Crystal  Space group  experimental value  Method  Remark  Result
Heusler Co₂MnGe  -  ordered moment 3.25 μB (for Mn, XMCD), saturation magnetisation 1.307 T (bulk)  r2SCAN meta-GGA  -  maximum local magnetic moment 3.17 Bohr magnetons; μ_0M_s 1.27 T; magnitude of the spin polarization at the Fermi level 80 %; E(lowest non-FM order) − E(FM) 149 meV per magnetic atom
Ni₂BiS  P6̄m2  -  r2SCAN meta-GGA  the magnetic order is undecided  maximum local magnetic moment 0.21 Bohr magnetons; μ_0M_s 0.08 T; magnitude of the spin polarization at the Fermi level 21 %; E(lowest non-FM order) − E(FM) 2 meV per magnetic atom
TlCrO3  Pnma  ordered moment 2.46 μB (for Cr, 1.5 K, neutron powder diffraction)  r2SCAN+U  -  maximum local magnetic moment 2.41 Bohr magnetons; μ_0M_s 0.00 T; E(lowest non-FM order) − E(FM) -21 meV per magnetic atom
Gd2AgIn3  Pmm2  -  r2SCAN meta-GGA  -  maximum local magnetic moment 7.31 Bohr magnetons; μ_0M_s 0.00 T; magnitude of the spin polarization at the Fermi level 0.00 %; E(lowest non-FM order) − E(FM) -8 meV per magnetic atom
Sc3MoN4  Pm-3m  -  HSE06 hybrid DFT  -  maximum local magnetic moment 1.36 Bohr magnetons; μ_0M_s 0.00 T
Gd₈Ga₇BO₂₄  P1̄  -  r2SCAN meta-GGA  the magnetic order is undecided  maximum local magnetic moment 6.87 Bohr magnetons; μ_0M_s 0.00 T; E(lowest non-FM order) − E(FM) -2 meV per magnetic atom
In₂V₂O₇  Fd3̄m  -  HSE06 hybrid DFT  -  maximum local magnetic moment 0.81 Bohr magnetons; μ_0M_s 0.20 T; E(lowest non-FM order) − E(FM) 2 meV per magnetic atom
ZrIn₃₁Sb₃₂  P4̄3m  -  r2SCAN+rVV10  the magnetic order is undecided  maximum local magnetic moment 0.50 Bohr magnetons; μ_0M_s 0.00 T; magnitude of the spin polarization at the Fermi level 0.00 %
Pr₇CrNb₈O₃₂  C2  -  r2SCAN meta-GGA  4f moments left out; the magnetic order is undecided  maximum local magnetic moment 2.37 Bohr magnetons; μ_0M_s 0.05 T
Ra₂Ru₃O₈  C2/m  -  r2SCAN meta-GGA  -  maximum local magnetic moment 1.00 Bohr magnetons; μ_0M_s 0.00 T
VO(SO₄) (vanadium(IV) oxide sulfate)  P4/nmm  -  HSE06 hybrid DFT  the magnetic order is undecided  maximum local magnetic moment 0.70 Bohr magnetons; μ_0M_s 0.14 T; E(lowest non-FM order) − E(FM) 0.0 meV per magnetic atom
Pb₂₇Sn₈MoTe₃₆  Pmm2  -  r2SCAN+rVV10  the magnetic order is undecided  maximum local magnetic moment 2.80 Bohr magnetons; μ_0M_s 0.02 T; magnitude of the spin polarization at the Fermi level 87 %; E(lowest non-FM order) − E(FM) 1 meV per magnetic atom
UMoO₅  Pcca  -  r2SCAN+U  -  maximum local magnetic moment 0.90 Bohr magnetons; μ_0M_s 0.00 T; E(lowest non-FM order) − E(FM) -6 meV per magnetic atom
cubic Laves phase ZrCo₂  -  -  r2SCAN meta-GGA  -  maximum local magnetic moment 1.39 Bohr magnetons; μ_0M_s 0.56 T; magnitude of the spin polarization at the Fermi level 33 %; E(lowest non-FM order) − E(FM) 47 meV per magnetic atom
CeAl₂Ge₂  P3̄m1  -  r2SCAN meta-GGA  the magnetic order is undecided  maximum local magnetic moment 1.01 Bohr magnetons; μ_0M_s 0.00 T; magnitude of the spin polarization at the Fermi level 0.00 %; E(lowest non-FM order) − E(FM) -2 meV per magnetic atom
Ca8Y  I4/mmm  -  r2SCAN meta-GGA  -  maximum local magnetic moment 0.58 Bohr magnetons; μ_0M_s 0.00 T; magnitude of the spin polarization at the Fermi level 0.00 %; E(lowest non-FM order) − E(FM) -31 meV per magnetic atom
MoMn₃B₄  Pm  -  r2SCAN meta-GGA  -  maximum local magnetic moment 2.60 Bohr magnetons; μ_0M_s 1.17 T; magnitude of the spin polarization at the Fermi level 11 %; E(lowest non-FM order) − E(FM) 79 meV per magnetic atom
CrTeSe  P3m1  -  r2SCAN+rVV10  -  maximum local magnetic moment 2.75 Bohr magnetons; μ_0M_s 0.41 T; magnitude of the spin polarization at the Fermi level 37 %; E(lowest non-FM order) − E(FM) 11 meV per magnetic atom
Ba₅Zn₂  C2/c  -  r2SCAN+rVV10  -  maximum local magnetic moment 0.21 Bohr magnetons; μ_0M_s 0.00 T; magnitude of the spin polarization at the Fermi level 0.00 %; E(lowest non-FM order) − E(FM) -5 meV per magnetic atom
CaMo₂O₄  I4₁/amd  -  r2SCAN+U  -  maximum local magnetic moment 1.72 Bohr magnetons; μ_0M_s 0.00 T
Hg₈Cd₇MoTe₈S₈  P1  -  r2SCAN+rVV10  -  maximum local magnetic moment 1.96 Bohr magnetons; μ_0M_s 0.04 T
Nb₂Mn₃Si  P6₃/mmc  -  r2SCAN meta-GGA  the magnetic order is undecided  maximum local magnetic moment 2.11 Bohr magnetons; μ_0M_s 0.00 T; magnitude of the spin polarization at the Fermi level 0.00 %; E(lowest non-FM order) − E(FM) -42 meV per magnetic atom
NiCd₁₅Sn₁₆As₂₄P₈  P1  -  r2SCAN+rVV10  -  maximum local magnetic moment 1.07 Bohr magnetons; μ_0M_s 0.00 T; E(lowest non-FM order) − E(FM) -6 meV per magnetic atom
La₃Mg₄Sn₄  Immm  -  r2SCAN meta-GGA  -  maximum local magnetic moment 0.09 Bohr magnetons; μ_0M_s 0.03 T; magnitude of the spin polarization at the Fermi level 29 %